Compound	Symmetry	System	Functional	Remark	Result	expt.
Nb2Ti3N5	Immm	on the lattice of Hf2Ti3N5	DFT-LDA	-	density of states within about 0.2 eV of the Fermi level 0.476 states/eV per atom	-
SnHfS2Se2	-	two-dimensional crystal	GGA-PBE	doubtful	work function 6.15 eV	-
Be3Cd3S5Se	#156	-	HSE06@PBE	-	calculated smallest direct gap 2.605 eV	-
GaAl2In3P3As3	#8	uniaxial strain ∥ [001]: -3%	GGA-PBE	-	mean electron mass 0.07 electron masses	-
SrKCO3F	#187	-	GGA-PBE	-	mean electron mass 0.61 electron masses	-
Hf2SrBaO6	#225	-	DFT-LDA	-	bulk modulus 184 GPa	-
AlScO3	#167	-	revPBE+D3(BJ)	-	volume 9.5 Å³ per atom	AlScO3 (Pnma): volume = 9.30 Å³/atom (293 K, diffraction)
ScAs2S4I	#123	-	r2SCAN meta-GGA	-	density of states within about 0.2 eV of the Fermi level 0.286 states/eV per atom	-
Sc2O3	R3m	-2.4% uniaxial strain along [11-20]	CHGNet 0.3.0 (machine-learned potential)	-	energy relative to the unstrained cell 2.723 meV/atom; uniaxial stress, positive in tension -2.796 GPa	-
V2Mg3As3	#155	-	PET-OMat-S (machine-learned potential)	-	lowest optical phonon at the zone centre (negative if imaginary) -54.28 cm⁻¹	-
GaInSeTe	#156	-	PBE+D3(BJ)	-	volume 29.4 Å³ per atom	-
PdAu	R-3m	+1.2% biaxial strain in the (10-10) plane	GGA-PBE	-	volume 16.8 Å³ per atom	-
ordered In0.75Ga0.25N	#6	biaxial ε∥ = +2%, (001) plane	GGA-PBE	-	lattice constant a 5.775 Å; lattice constant b 3.555 Å; lattice constant c 5.975 Å; density 6.365 g/cm³; mean distance to the nearest neighbour 2.092 Å; shortest distance from Ga to its first shell of neighbours 1.989 Å	-
InSc3O6	Cm	-	GGA-PBE	-	density 4.520 g/cm³; mean distance to the nearest neighbour 2.060 Å; lattice constant a 12.03 Å; lattice constant b 3.213 Å; lattice constant c 6.860 Å; β of the conventional cell 106.7 °	-
ZnLaScO4	I4mm	-	GGA-PBEsol	-	energy of formation -2.64 eV per atom	-
WS2	P63/mmc	+1.2% biaxial strain in the (0001) plane	PBE+D3(BJ)	-	mean electron mass 0.54 electron masses	-